PW91 gives the (11-20) surface of InGaAlSb3 (P3m1) (4.4 Å film) a calculated band gap of 1.2 eV.
HSE06@PBE predicts that the (100) surface of GaAl4P5 (Imm2) (3.9 Å film) has an ionization potential of 6.4 eV.
GGA-PBEsol predicts that TiVGe2Si2 (F222) has a density of states within about 0.2 eV of the Fermi level of 0.342 states/eV per atom, a shear modulus (Hill average) of 116.2 GPa, a Young's modulus (Hill average) of 278.1 GPa, a Poisson's ratio (Hill average) of 0.196, a longitudinal speed of sound in a polycrystal of 7.184 km/s and a transverse speed of sound in a polycrystal of 4.415 km/s.
WC gives ordered PdSi0.75Ge0.25 (Pm) a calculated band gap of 0.0 eV.
rev-vdW-DF2 gives a sheet of Ge2Bi2Se5 (P-3m1) (2 layers) an electron affinity of 5.0 eV.
GGA-PBEsol predicts that baddeleyite-type NbNO has a volume of 11 Å³ per atom. When NbNO (P21/c) is measured, the volume is 10.65 Å³/atom (diffraction).
GGA-PBE gives a (001)-cut slab of Ag2CuAl2 (about 9 Å thick ({110} on the underlying tetragonal axes)) a work function of 4.2 eV.
GGA-PBEsol predicts that Nb (001) (14.7 Å film) has a density of states within about 0.2 eV of the Fermi level of 1.163 states/eV per atom.
GGA-PBE predicts that a zinc-on-aluminum substitution (Zn_Al) in B2 CoAl (Pm-3m) (6.25% Zn) has a density of states within about 0.4 eV of the Fermi level of 0.426 states/eV per atom.
HSE predicts that TiS3 (P21/m) has a calculated widest gap near the Fermi level of 1.066 eV and a calculated gap between filled and empty levels of 1.066 eV. Measurements on it find a band gap of 0.9 eV (77 K, photocurrent spectroscopy).
GGA-PBEsol gives GeTiO4 (Cmmm) a volume of 10 Å³ per atom.
GGA-PBEsol gives a neutral beryllium antisite on the nickel site (Be_Ni) in BeTiNi2 (P4/mmm) (32-atom cell, from the pure elements) a defect formation energy of 0.7 eV.
GFN1-xTB (tight binding) gives Ge7Si3 (Cm) a calculated widest gap near the Fermi level of 0.302 eV and a calculated gap between filled and empty levels of 0.302 eV.
GGA-PBEsol predicts that Ti2GaAs3 (P-6m2) has a density of states within about 0.4 eV of the Fermi level of 0.604 states/eV per atom.
DFT-LDA gives V2WO8 (P2) a hole mass (harmonic mean over directions) of 1.972 m_e.
GGA-PBEsol gives an indium-on-gallium substitution (In_Ga) (site 1 of 3) in Ga5Al2Sb7 (Imm2) (1 in 10) a substitution energy of 0.1 eV.
DFT-LDA gives a copper-on-silver substitution (Cu_Ag) (next to 12 Ag) in LiAg7 (Fm-3m) (1 in 28) a substitution energy of 0.3 eV.
PBE0@PBE gives ordered Ge0.5Si0.5O2 (010) (Cmmm) (12.4 Å film) a calculated band gap of 4.8 eV.
r²SCAN gives B substituting for C in TiMoC2 (R-3m) (1 in 14) a substitution energy of 0.2 eV.
HSE06@PBE gives ordered Na0.5Li0.5NbO3 (R3) a calculated band gap of 5.1 eV.
GGA-PBE gives LiLa5Si4 (Amm2) a density of states within about 0.4 eV of the Fermi level of 0.828 states/eV per atom.
r²SCAN predicts that a neutral Al vacancy (next to 10 Al and 2 Mo) in MoAl5 (P-1) (36-atom cell) has a density of states within about 0.4 eV of the Fermi level of 0.198 states/eV per atom.
r2SCAN+rVV10 gives a neutral vacant selenium site (Va_Se) (next to 3 Ta) in TaWS2Se2 (P3m1) (24-atom cell, from the pure elements) a defect formation energy of 2.4 eV.
PBE+D3 predicts that Si2CGe (R3m) (remark: doubtful: it includes the strain energy of another functional's geometry) has an energy of formation of 0.4 eV per atom.